Computed values

monoclinic Fr2Rb3KH6 (#8)
functional: r²SCAN+rVV10
directional harmonic mean hole mass ⟨1/mh*⟩⁻¹: 0.765 mₑ
ΔE_mix vs. P-3m1 FrK2H3 and P-3m1 FrRb2H3: 1.548 meV/atom

monoclinic LaY2Rh3C6 (#5)
functional: HSE12+SOC
mean atomic volume: 14 Å^3/atom

rhombohedral B2NSb (#160)
functional: r2SCAN meta-GGA
lowest q = 0 optical phonon frequency ν_opt (minus sign if imaginary): -244.5 cm^-1

trigonal Pb2SnS2Te (#156)
functional: PET-MAD-S 1.6 (machine-learned potential)
heat of formation: -0.5 eV atom⁻¹

rhombohedral Y2CrN (#166)
functional: DFT (PBEsol)
bulk modulus: 56 GPa

TaIr5Al4 (P4/mmm)
functional: PET-OMAD-S (machine-learned potential)
bulk modulus: 240 GPa

hexagonal SrIn2P2 (#194)
functional: HSE06 hybrid DFT
computed min. direct gap: 0.967 eV

trigonal Ta4CP2N (#164)
functional: DFT (PBEsol)
DOS near EF (about ±0.2 eV): 0.466 states/eV per atom
polycrystalline shear modulus in the Voigt-Reuss-Hill approximation: 124.9 GPa
polycrystalline Young's modulus (Hill): 321.0 GPa
elastic tensor component C11: 360.2 GPa
elastic tensor component C12: 130.7 GPa
elastic tensor component C13: 222.7 GPa

trigonal HfSnS4 (#156), +1.5% biaxial strain parallel to (0001), zero out-of-plane strain
functional: rev-vdW-DF2
computed min. direct gap: 1.645 eV

orthorhombic MgTiN2 (#59)
functional: DFT (PBEsol)
heat of formation: -1.2 eV atom⁻¹

trigonal Ga2NAs (#156), +1% biaxial strain parallel to (0001), zero out-of-plane strain
functional: DFT (PBEsol)
ρph(300 K) in the ab plane: 37.90 μΩ-cm
c-axis electron-phonon resistivity at 300 K: 70.31 μΩ-cm
electron-phonon coupling parameter: 0.271
300 K electron mean free path: 11.49 nm

tetragonal lithium gallium disulfide (LiGaS2) (#122)
functional: r2SCAN meta-GGA
CBM effective mass: 0.37 mₑ

orthorhombic MnAlIn (#74)
functional: DFT (PBEsol)
remark: not the ground state
magnetic moment per atom: 0.5 μB per atom

tetragonal BaSiN2 (#122)
functional: RS-DDH
computed min. direct gap: 3.851 eV
measured: BaSiN2 (Cmce): optical gap = 4.1 eV (roughly, at an unstated temperature)

Ag3NbS2TeSe (Cm), +2% biaxial strain in the (001) plane, other dimensions held
functional: HISS
computed min. direct gap: 2.793 eV

rhombohedral Mg2Ni3Si (#166)
functional: DFT (PBEsol)
elastic tensor component C33: 287.0 GPa
elastic tensor component C44: 70.05 GPa
Poisson's ratio from the Hill-averaged bulk and shear moduli: 0.256
longitudinal acoustic velocity (polycrystalline average): 6.736 km s⁻¹
polycrystalline transverse sound velocity: 3.855 km s⁻¹
Debye temperature ΘD from the average sound velocity: 544.1 K

tetragonal HfZrV2Ge2 (#107)
functional: DFT (PBEsol)
lowest q = 0 optical phonon frequency ν_opt (minus sign if imaginary): 114.8 cm^-1

tetragonal CsKS (#131), at the lattice parameters of CsRbS
functional: HSE06 hybrid DFT
lowest q = 0 optical phonon frequency ν_opt (minus sign if imaginary): 34.79 cm^-1

trigonal Ga6Se5S (#156), P = 1.5 GPa
functional: HSE06+D3(BJ)
remark: without LO-TO splitting
maximum zone-center phonon frequency (no LO-TO splitting): 346 cm^-1

rhombohedral MgLu2GeO6 (#148)
functional: DFT (PBEsol)
bulk modulus: 127 GPa

rhombohedral SrTl2O2 (#166)
functional: MACE-MPA-0+D3(BJ) (machine-learned potential)
remark: doubtful: it relaxed to a cell whose proportions differ from the given one's by over 8%
mean atomic volume: 22 Å^3/atom

trigonal LaY2NC2 (#164), -2% equibiaxial strain in (0001)
functional: r2SCAN meta-GGA
ε⊥ (normal to the (0001) plane): 1.305 %

tetragonal AgCu2Pt (#119)
functional: PET-OMat-S (machine-learned potential)
polycrystalline shear modulus in the Voigt-Reuss-Hill approximation: 33.00 GPa
polycrystalline Young's modulus (Hill): 92.14 GPa
elastic tensor component C11: 164.2 GPa
elastic tensor component C12: 147.9 GPa
elastic tensor component C13: 128.9 GPa
elastic tensor component C33: 190.5 GPa

monoclinic CsK3Au2Bi2 (#6)
functional: HSE06 hybrid DFT
computed E_gap: 1.2 eV